{"compound": "rhombohedral BiI3", "space_group": "R-3", "method": "HSEsol", "volume per atom [Å^3/atom]": 43.8, "experiment": "volume 42.23 Å³/atom (diffraction)"}
{"compound": "sulvanite NbCu3S4", "method": "r2SCAN+D4", "volume per atom [Å^3/atom]": 20.2, "experiment": "volume 20.80 Å³/atom (294 K, diffraction)"}
{"compound": "hübnerite (WMnO4)", "method": "DFT (r2SCAN)", "volume per atom [Å^3/atom]": 11.4, "experiment": "volume 11.53 Å³/atom (diffraction)"}
{"compound": "magnesite (MgCO3)", "space_group": "R-3c", "method": "DFT (PBEsol)", "volume per atom [Å^3/atom]": 9.3, "experiment": "volume 9.31 Å³/atom (297 K, diffraction)"}
{"compound": "Ba3ZnSb2O9", "space_group": "P63/mmc", "method": "DFT (PBEsol)", "volume per atom [Å^3/atom]": 14.2, "experiment": "volume 14.29 Å³/atom (diffraction)"}
{"compound": "wittichenite Cu3BiS3", "method": "SCAN", "volume per atom [Å^3/atom]": 18.9, "experiment": "volume 19.26 Å³/atom (diffraction)"}
{"compound": "delta-TiH2", "space_group": "Fm-3m", "method": "hybrid DFT (HSE06)", "volume per atom [Å^3/atom]": 7.0, "experiment": "volume 7.42 Å³/atom (diffraction)"}
{"compound": "FeNdO3", "space_group": "Pnma", "method": "vdW-DF-cx", "volume per atom [Å^3/atom]": 11.7, "experiment": "volume 11.82 Å³/atom (293 K, diffraction)"}
{"compound": "Nb4GaS8", "space_group": "F-43m", "method": "DFT (r2SCAN)", "volume per atom [Å^3/atom]": 19.4, "experiment": "volume 19.14 Å³/atom (293 K, diffraction)"}
{"compound": "inverse spinel Ga2CoO4", "space_group": "Imma", "method": "DFT-LDA", "volume per atom [Å^3/atom]": 9.8}
{"compound": "B2 NiTi", "method": "r2SCAN+D4", "volume per atom [Å^3/atom]": 13.3, "experiment": "NiTi (P21/m): volume 13.73 Å³/atom (diffraction)"}
{"compound": "Hg3Cs2S4", "space_group": "Ibam", "method": "r2SCAN+D3", "volume per atom [Å^3/atom]": 29.3, "experiment": "volume 29.19 Å³/atom (293 K, diffraction)"}
{"compound": "B2 MgAg", "space_group": "Pm-3m", "method": "BLYP", "volume per atom [Å^3/atom]": 19.3, "experiment": "volume 18.16 Å³/atom (diffraction)"}
{"compound": "Nb2CAs MAX phase", "method": "optB88-vdW", "volume per atom [Å^3/atom]": 14.5}
{"compound": "GaBr3", "space_group": "P21/c", "method": "hybrid DFT (HSE06)", "volume per atom [Å^3/atom]": 42.5, "experiment": "volume 32.76 Å³/atom (diffraction)"}
{"compound": "double perovskite WMgBa2O6", "method": "revPBE", "volume per atom [Å^3/atom]": 14.0, "experiment": "volume 13.35 Å³/atom (diffraction)"}
{"compound": "CoB", "space_group": "Pnma", "method": "vdW-DF-cx", "volume per atom [Å^3/atom]": 7.6, "experiment": "volume 7.86 Å³/atom (diffraction)"}
{"compound": "catangasite (TaGa3Ca3Si2O14)", "method": "vdW-DF-cx", "volume per atom [Å^3/atom]": 12.3, "experiment": "volume 12.34 Å³/atom (293 K, diffraction)"}
{"compound": "BaKB5O9", "space_group": "P2_1/c", "method": "PBE0", "volume per atom [Å^3/atom]": 12.7, "experiment": "volume 12.29 Å³/atom (296 K, diffraction)"}
{"compound": "KBO2", "space_group": "R-3c", "method": "vdW-DF2", "volume per atom [Å^3/atom]": 14.7, "experiment": "volume 14.37 Å³/atom (diffraction)"}
{"compound": "D03 GaFe3", "method": "DFT (r2SCAN)", "volume per atom [Å^3/atom]": 12.2, "experiment": "GaFe3 (Pm-3m): volume 12.45 Å³/atom (diffraction)"}
{"compound": "stibiocolumbite (NbSbO4)", "method": "r2SCAN0", "volume per atom [Å^3/atom]": 13.4, "experiment": "volume 13.47 Å³/atom (diffraction)"}
{"compound": "tetragonal Mn2B", "method": "r2SCAN+D3", "volume per atom [Å^3/atom]": 9.0, "experiment": "volume 9.29 Å³/atom (diffraction)"}
{"compound": "L12 Ni3Si", "method": "DFT (PBEsol)", "volume per atom [Å^3/atom]": 10.4}
{"compound": "ErSi", "space_group": "Cmcm", "method": "HSE06+D3", "volume per atom [Å^3/atom]": 19.9, "experiment": "volume 20.52 Å³/atom (diffraction)"}
{"compound": "Co3YB2", "space_group": "P6/mmm", "method": "r2SCAN+rVV10", "volume per atom [Å^3/atom]": 10.7, "experiment": "volume 11.01 Å³/atom (diffraction)"}
{"compound": "beta-K2SO4-type Ba2SiO4", "method": "HSE06+D3", "volume per atom [Å^3/atom]": 15.4, "experiment": "volume 15.84 Å³/atom (diffraction)"}
{"compound": "filled skutterudite Os4CeP12", "method": "revTPSS", "volume per atom [Å^3/atom]": 15.3}
{"compound": "CuCdSe2O6", "space_group": "P2_1/c", "method": "r2SCAN+rVV10", "volume per atom [Å^3/atom]": 13.9, "experiment": "volume 14.13 Å³/atom (293 K, diffraction)"}
{"compound": "FeLa4Sb2Se10", "space_group": "Pbcm", "method": "B3LYP", "volume per atom [Å^3/atom]": 27.4, "experiment": "volume 25.19 Å³/atom (293 K, diffraction)"}
{"compound": "LiIO3", "space_group": "P63", "method": "revPBE+D3", "volume per atom [Å^3/atom]": 13.0, "experiment": "volume 13.44 Å³/atom (diffraction)"}
{"compound": "Al3Pd2Sm", "space_group": "P6/mmm", "method": "revTPSS", "volume per atom [Å^3/atom]": 17.6, "experiment": "volume 17.76 Å³/atom (diffraction)"}